First-principles data

At the LDA level, rhombohedral ordered AlTe$_{0.5}$Se$_{0.5}$ (R3m) shows an average volume per atom of 27 A^3/atom.
At the AM05 level, monoclinic AgBiO$_{2}$ (C2/m) shows an average volume per atom of 19 A^3/atom.
At the MACE-MPA-0+D3(BJ) (machine-learned potential) level, tetragonal yttrium orthotantalate (P$\bar{4}$m2) shows an average volume per atom of 11 A^3/atom. In experiments on YTaO4 (P2/c), the volume is 12.25 Å³/atom (diffraction).
At the MACE-MPA-0 (machine-learned potential) level, Ba2Sr2Sn3Si5 (Cm) (-3% biaxial strain in the (001) plane) shows an average volume per atom of 29 A^3/atom.